DFT results

Task: estimate the HSE06 hybrid DFT result for PbHfO3 (space group Pnma).
Answer: calculated E_g^dir 3.24 eV and bandgap calculated with spin–orbit coupling (SOC) 2.73 eV
In the lab, PbHfO3 (perovskite, Pbam) shows a band gap of 3.4 eV (optical measurement).

Q: What does HSE06+D3 give for kieserite (MgSO4·H2O)?
A: The formation energy is -1.79 eV atom⁻¹.
When it is measured, the formation enthalpy is -1610 kJ/mol for MgSO4(H2O)1 (monoclinic, 298 K).

Q: What does r2SCAN meta-GGA give for CaLaCoO4 (space group P4/mmm)?
A: The formation energy is -2.70 eV atom⁻¹.

Q: What does r2SCAN+rVV10 give for Re3InSe4Br2 (space group P-1, triclinic)?
A: The formation energy is -0.55 eV atom⁻¹.

Task: estimate the HSE06 hybrid DFT result for HfYLiO4 (space group I-4m2, tetragonal).
Answer: formation energy -3.24 eV atom⁻¹

Q: What does PBE against the same mixture give for NbK4Sb3O12 (space group R-3m, rhombohedral) (compare: mixture)?
A: The PBE energy relative to the mixture of competing phases is 24 meV/atom.

Q: What does r2SCAN meta-GGA give for Th2BiN2 (space group I4/mmm, tetragonal)?
A: The ρ is 9.94 g/cm3, the energy relative to competing phases is -171 meV/atom, the E_coh is 6.47 eV atom⁻¹ and the D(E_F) is 0.16 per eV per atom.
As measured, it has a density of 10.3 g/cm³ ((Na0.25Bi0.75)2O2Cl type, X-ray density).

Task: estimate the r2SCAN+rVV10 result for PbTaBF10 (space group P1, triclinic).
Answer: magnetic moment per atom 0.00 μ_B/atom

Task: estimate the r2SCAN+rVV10 result for NaLa3I4 (space group P63mc).
Answer: magnetic moment per atom 0.19 μ_B/atom

Q: What does r2SCAN meta-GGA give for Y5P4 (space group R-3m) (no spin)?
A: The V/N is 24.7 Å³ per atom.

Q: What does HSE06 hybrid DFT give for TiThGeO6 (space group P312, trigonal)?
A: The V/N is 12.2 Å³ per atom.

Q: What does a test of r2SCAN+U's magnetic order (no splitting calculated) give for Mn2O3 (space group C2/c)?
A: The average altermagnetic spin splitting (HSE06) is 0.000 eV.

Task: estimate the r2SCAN meta-GGA result for SrSiOS2 (space group P21).
Answer: ρ 2.71 g/cm3, energy relative to competing phases 36 meV/atom and E_coh 5.19 eV atom⁻¹

Q: What does r2SCAN+rVV10 give for BaNa2Se2 (space group Cmc21, orthorhombic)?
A: The V/N is 28.1 Å³ per atom.

Q: What does r2SCAN+D4 give for OH2I2Cl (space group C2, monoclinic)?
A: The ρ is 3.62 g/cm3, the energy relative to competing phases is 40 meV/atom and the D(E_F) is 0.06 per eV per atom.

Task: estimate the r2SCAN meta-GGA result for Cd12Au5Sr2 (space group R-3m, rhombohedral).
Answer: magnetic moment per atom 0.00 μ_B/atom